Simulation summary

* AuGaTe2 in P1: r2SCAN+rVV10 volume per atom 29 Å³ per atom
* SmMn6Ge6 in P6/mmm: DFT-r2SCAN volume per atom 15 Å³ per atom
* Cs2AgAu in Amm2: DFT-r2SCAN volume per atom 42 Å³ per atom
* PuOCl in P4/nmm: r2SCAN+U volume per atom 18 Å³ per atom [experiment: volume 18.22 Å³/atom (diffraction)]
* Ti4SbAsN2 in P-6m2: DFT-r2SCAN volume per atom 14 Å³ per atom
* K2WO3S in C2/m: DFT-r2SCAN volume per atom 21 Å³ per atom
* Zr4SiSb7 in Pm: DFT-r2SCAN volume per atom 23 Å³ per atom
* Hf5Sn2 in Cmcm: DFT-r2SCAN volume per atom 22 Å³ per atom
* Sc8CuAg2 in C2/m: DFT-r2SCAN volume per atom 22 Å³ per atom
* Ba15Sr4Ca in P4/mmm: DFT-r2SCAN volume per atom 62 Å³ per atom
* GaBi in C2/m: r2SCAN+rVV10 volume per atom 26 Å³ per atom
* Fe5Ir3 in Cmmm: DFT-r2SCAN volume per atom 13 Å³ per atom
* Zr3Co8Zn in R3m: DFT-r2SCAN volume per atom 13 Å³ per atom
* RbOsF6 in R-3: DFT-r2SCAN volume per atom 16 Å³ per atom
* Bi(CO3)F in P-62m: DFT-r2SCAN volume per atom 12 Å³ per atom
* La2PdAu4Ga3 in P-4m2: DFT-r2SCAN volume per atom 21 Å³ per atom
* C15H7FO2 in P-1: r2SCAN+rVV10 volume per atom 10 Å³ per atom
* Cs2Ag2HfS4 in C222: r2SCAN+rVV10 volume per atom 28 Å³ per atom
* Ti2RuRh in P4/mmm: DFT-r2SCAN volume per atom 15 Å³ per atom
* Na4P3 in Cmcm: DFT-r2SCAN volume per atom 22 Å³ per atom
* BiFeO4 in I41/a: r2SCAN+U volume per atom 11 Å³ per atom
* ScAg2Ga in F-43m: DFT-r2SCAN volume per atom 18 Å³ per atom
* LaY2Zn4Si4 in Immm: DFT-r2SCAN volume per atom 19 Å³ per atom
* Cs2LiAmBr6 in Fm-3m: r2SCAN+rVV10 volume per atom 34 Å³ per atom
* La2PtAu in Pmc21: DFT-r2SCAN volume per atom 26 Å³ per atom
* Cs4PtP2 in R-3m: r2SCAN+rVV10 volume per atom 41 Å³ per atom
* Y4HfP5 in I4/mmm: DFT-r2SCAN volume per atom 22 Å³ per atom
* CsLiAs in C2/m: r2SCAN+rVV10 volume per atom 29 Å³ per atom
* MnRuRh6 in P4/mmm: DFT-r2SCAN volume per atom 14 Å³ per atom
* Sr2ZnSe3 in Pnma: r2SCAN+rVV10 volume per atom 26 Å³ per atom
* Sr2Br3Cl in C2/m: r2SCAN+rVV10 volume per atom 34 Å³ per atom
* PuF5 in I4/m: r2SCAN+rVV10 volume per atom 15 Å³ per atom